r2SCAN meta-GGA predicts that ScHfFe4 [F-43m] has a largest atomic moment of 2.48 μB, a magnetisation of 0.94 T, a size of the spin polarisation at Fermi level of 1 % and a lead of parallel spins over the best other order of 119 meV per magnetic atom.
r2SCAN+rVV10 gives PdAgF6 [P-1, No. 2] (remark: the magnetic order is undecided) a largest atomic moment of 0.55 μB, a magnetisation of 0.00 T and a lead of parallel spins over the best other order of -1 meV per magnetic atom.
r2SCAN meta-GGA predicts that Hf6CoIn [P4/mmm] has a largest atomic moment of 1.42 μB, a magnetisation of 0.08 T, a size of the spin polarisation at Fermi level of 8 % and a lead of parallel spins over the best other order of 0.0 meV per magnetic atom.
r2SCAN+rVV10 predicts that FeBr2F [P42/mmc] has a largest atomic moment of 3.69 μB, a magnetisation of 0.00 T and a lead of parallel spins over the best other order of -75 meV per magnetic atom.
r2SCAN meta-GGA gives ScHf2V3Al3 [R-3m] a largest atomic moment of 1.42 μB, a magnetisation of 0.00 T, a size of the spin polarisation at Fermi level of 0.0 % and a lead of parallel spins over the best other order of -20 meV per magnetic atom.
r2SCAN+U predicts that FeMn2Cl6 [P42/mnm, No. 136] has a largest atomic moment of 4.49 μB, a magnetisation of 0.00 T and a lead of parallel spins over the best other order of -31 meV per magnetic atom.
r2SCAN meta-GGA predicts that ZrTeI [P-1] has a largest atomic moment of 0.59 μB, a magnetisation of 0.00 T, a size of the spin polarisation at Fermi level of 0.0 % and a lead of parallel spins over the best other order of -4 meV per magnetic atom.
r2SCAN+rVV10 predicts that W2VS4Cl2 [P-3m1, No. 164] has a largest atomic moment of 2.24 μB, a magnetisation of 0.00 T and a lead of parallel spins over the best other order of -306 meV per magnetic atom.
r2SCAN meta-GGA gives CeNi2B2 [I4/mmm] a largest atomic moment of 0.70 μB, a magnetisation of 0.19 T, a size of the spin polarisation at Fermi level of 1 % and a lead of parallel spins over the best other order of 21 meV per magnetic atom.
r2SCAN meta-GGA gives EuRh2Si2 [I4/mmm] a largest atomic moment of 6.70 μB, a magnetisation of 0.00 T, a size of the spin polarisation at Fermi level of 0.0 % and a lead of parallel spins over the best other order of -3 meV per magnetic atom. When EuRh2Si2 (I4/mmm) is measured, the saturation moment per atom is 1.4 μB (tetragonal, single crystal, in a saturating field, SQUID magnetisation).
r2SCAN meta-GGA gives MnIrGa [I-4m2] a largest atomic moment of 3.75 μB, a magnetisation of 0.00 T, a size of the spin polarisation at Fermi level of 0.0 % and a lead of parallel spins over the best other order of -283 meV per magnetic atom.
r2SCAN+rVV10 gives VKSe2 [Immm, No. 71] a largest atomic moment of 1.45 μB, a magnetisation of 0.00 T and a lead of parallel spins over the best other order of -76 meV per magnetic atom.
r2SCAN meta-GGA predicts that CoH [Fm-3m] has a largest atomic moment of 1.55 μB, a magnetisation of 0.00 T and a lead of parallel spins over the best other order of -38 meV per magnetic atom. Measurements on it find an ordered moment of 1.3 μB (powder, for Co).
r2SCAN+U predicts that CoLiP3O9 [P21, No. 4] (remark: the magnetic order is undecided) has a largest atomic moment of 2.64 μB and a magnetisation of 0.23 T.
DFT (PBE) predicts that Eu5As2Te [I4/mcm, No. 140] has a largest atomic moment of 6.88 μB, a magnetisation of 1.80 T, a size of the spin polarisation at Fermi level of 96 % and a lead of parallel spins over the best other order of 32 meV per magnetic atom.
r2SCAN+rVV10 gives Bi3La5 [P63/mcm, No. 193] (remark: the magnetic order is undecided) a largest atomic moment of 0.30 μB, a magnetisation of 0.07 T, a size of the spin polarisation at Fermi level of 17 % and a lead of parallel spins over the best other order of 1 meV per magnetic atom.
r2SCAN meta-GGA predicts that Pt2CoS4 [Fd-3m, No. 227] has a largest atomic moment of 1.57 μB, a magnetisation of 0.00 T, a size of the spin polarisation at Fermi level of 0.0 % and a lead of parallel spins over the best other order of -15 meV per magnetic atom.
r2SCAN meta-GGA gives TcMnF6 [P42nm, No. 102] a largest atomic moment of 4.17 μB, a magnetisation of 0.00 T and a lead of parallel spins over the best other order of -29.7 meV per magnetic atom.
r2SCAN meta-GGA predicts that Sr6Ni2Sn [Immm] has a largest atomic moment of 0.37 μB, a magnetisation of 0.00 T, a size of the spin polarisation at Fermi level of 0.0 % and a lead of parallel spins over the best other order of -3 meV per magnetic atom.
r2SCAN+U gives Pb2FeTaO6 [C2] a largest atomic moment of 3.69 μB, a magnetisation of 0.00 T, a size of the spin polarisation at Fermi level of 0.0 % and a lead of parallel spins over the best other order of -11 meV per magnetic atom. In experiments on Pb2FeTaO6 (alloy, R3m), the ordered moment is 3.08 μB (for Fe, 10 K, neutron powder diffraction).
r2SCAN meta-GGA gives Li4ScOsO6 [C2/m] a largest atomic moment of 1.35 μB, a magnetisation of 0.00 T and a lead of parallel spins over the best other order of -31.1 meV per magnetic atom.
r2SCAN meta-GGA predicts that MnScP [P63mc, No. 186] has a largest atomic moment of 3.26 μB, a magnetisation of 0.74 T, a size of the spin polarisation at Fermi level of 90 % and a lead of parallel spins over the best other order of 20 meV per magnetic atom.
r2SCAN meta-GGA predicts that Fe3NbTi2C [I41/amd, No. 141] has a largest atomic moment of 2.53 μB, a magnetisation of 0.66 T, a size of the spin polarisation at Fermi level of 4 % and a lead of parallel spins over the best other order of 184 meV per magnetic atom.
DFT (PBE) predicts that CsCl-type PuRu [Pm-3m] has a largest atomic moment of 4.59 μB, a magnetisation of 1.32 T, a size of the spin polarisation at Fermi level of 82 % and a lead of parallel spins over the best other order of 60 meV per magnetic atom.